First-principles data

Calculations on InGaAlN3 (space group Pmm2) with r²SCAN (remark: without LO-TO splitting) yield a highest optical phonon frequency at Γ of 745 cm^-1. With PBEsol, we obtain for Ge (space group Pbam) (remark: without LO-TO splitting) a highest optical phonon frequency at Γ of 299 cm^-1. As measured, Ge (diamond, Fd-3m) has a highest zone-centre phonon of 300.7 cm⁻¹ (single crystal, 298 K, Raman scattering). Calculations on SrLiIn4Pd2 (space group Immm) with PBEsol (remark: without LO-TO splitting) yield a highest optical phonon frequency at Γ of 424 cm^-1. Calculations on Zn5S3Te2 (space group C2) (uniaxial strain ε = -1.5% along [010]) with HSE06 (remark: without LO-TO splitting) yield a highest optical phonon frequency at Γ of 307 cm^-1. Calculations on BiPTe2S (space group P2/m) with PET-MAD-S 1.6+D3(BJ) (machine-learned potential) (remark: without LO-TO splitting) yield a highest optical phonon frequency at Γ of 294 cm^-1. Calculations on Pt3Se4Te2 (space group P3m1) (at 1 GPa) with rVV10 (remark: without LO-TO splitting) yield a highest optical phonon frequency at Γ of 198 cm^-1. Calculations on C (space group Fd-3m) (-2.4% biaxial strain in the (110) plane) with PBEsol (remark: without LO-TO splitting) yield a highest optical phonon frequency at Γ of 1400 cm^-1. Experiment gives unstrained C (diamond, Fd-3m) a highest zone-centre phonon of 1332 cm⁻¹ (single crystal, T2g, Raman). With SG4, we obtain for Bi2S2Te (space group I4/mmm) (remark: without LO-TO splitting) a highest optical phonon frequency at Γ of 291 cm^-1. Calculations on AgZrRuRh (space group F-43m) with PBEsol (remark: without LO-TO splitting) yield a highest optical phonon frequency at Γ of 179 cm^-1. Calculations on SrNiAuCd (space group R3m) (+4.5% (11-20) biaxial strain) with PBEsol (remark: without LO-TO splitting) yield a highest optical phonon frequency at Γ of 205 cm^-1. Calculations on PNSe (space group I2_12_12_1) with LDA (remark: without LO-TO splitting) yield a highest optical phonon frequency at Γ of 1092 cm^-1. With PBEsol, we obtain for K2NaNbSe4 (space group I-42m) (remark: without LO-TO splitting) a highest optical phonon frequency at Γ of 304 cm^-1. Calculations on ZnB2O4 (space group C2/c) with HISS (remark: without LO-TO splitting) yield a highest optical phonon frequency at Γ of 1194 cm^-1. With BEEF-vdW, we obtain for zirconium disulfide (space group P6_3mc) (-3% (0001) biaxial strain) (remark: without LO-TO splitting) a highest optical phonon frequency at Γ of 358 cm^-1. Experiment gives unstrained ZrS2 (P-3m1) a highest zone-centre phonon of 335 cm⁻¹ (Raman at room temperature). Calculations on Mo2RhIr (space group Pmmm) with PBEsol (remark: without LO-TO splitting) yield a highest optical phonon frequency at Γ of 222 cm^-1. Calculations on NiAs-type CrSe (space group P63/mmc) with MACE-MPA-0 (machine-learned potential) (remark: not the ground state; without LO-TO splitting) yield a highest optical phonon frequency at Γ of 183 cm^-1. With PET-OMat-S (machine-learned potential), we obtain for Mo2Ru4AgAl (space group R-3m) (uniaxial strain ε = -1.2% along [0001]) (remark: without LO-TO splitting) a highest optical phonon frequency at Γ of 365 cm^-1. With r²SCAN, we obtain for TaRh2 (space group Cmcm) (remark: without LO-TO splitting) a highest optical phonon frequency at Γ of 228 cm^-1. Calculations on CdHg2ZnS4 (space group I-42m) with r²SCAN (remark: without LO-TO splitting) yield a highest optical phonon frequency at Γ of 296 cm^-1. With SevenNet-l3i5 (machine-learned potential), we obtain for Zr6AgGa (space group Pm-3) (remark: without LO-TO splitting) a highest optical phonon frequency at Γ of 194 cm^-1. Calculations on Heusler Ru2MnGa (space group Fm-3m) with SevenNet-l3i5 (machine-learned potential) (remark: not the ground state; without LO-TO splitting) yield a highest optical phonon frequency at Γ of 219 cm^-1. Calculations on MgNiCuSn (space group F-43m) with rev-vdW-DF2 (remark: without LO-TO splitting) yield a highest optical phonon frequency at Γ of 257 cm^-1. Calculations on ZrTiPd (space group P4/nmm) with PET-OMat-S (machine-learned potential) (remark: doubtful: it relaxed to a cell whose proportions differ from the given one's by over 8%; without LO-TO splitting) yield a highest optical phonon frequency at Γ of 284 cm^-1. Calculations on KZrF5 (space group Immm) with BLYP+U (remark: without LO-TO splitting) yield a highest optical phonon frequency at Γ of 566 cm^-1. With SevenNet-l3i5 (machine-learned potential), we obtain for RbKCsTiOF5 (space group Imm2) (remark: without LO-TO splitting) a highest optical phonon frequency at Γ of 839 cm^-1. Calculations on LiPbBi (space group P4/nmm) with PBEsol (remark: without LO-TO splitting) yield a highest optical phonon frequency at Γ of 276 cm^-1. Calculations on LiFe2IO6 (space group R3) (in the unit cell of LiNi2IO6) with PBEsol (remark: without LO-TO splitting) yield a highest optical phonon frequency at Γ of 602 cm^-1. With PET-MAD-S 1.6 (machine-learned potential), we obtain for BaInGa3 (space group I-4m2) (+1% biaxial strain in the (001) plane) (remark: without LO-TO splitting) a highest optical phonon frequency at Γ of 201 cm^-1. Calculations on SrPb2SnTe4 (space group P4/mmm) with MACE-MPA-0 (machine-learned potential) (remark: without LO-TO splitting) yield a highest optical phonon frequency at Γ of 125 cm^-1. With PET-OMAD-S (machine-learned potential), we obtain for NbW4Mo (space group C2/m) (at 2 GPa) (remark: without LO-TO splitting) a highest optical phonon frequency at Γ of 265 cm^-1. Calculations on LaH2I (space group P-3m1) (shear strain of +3.6% between the [11-20] and [0001] directions) with r2SCAN+D3(BJ) (remark: without LO-TO splitting) yield a highest optical phonon frequency at Γ of 1051 cm^-1. Calculations on NbCu (space group P4/mmm) with HISS (remark: without LO-TO splitting) yield a highest optical phonon frequency at Γ of 231 cm^-1.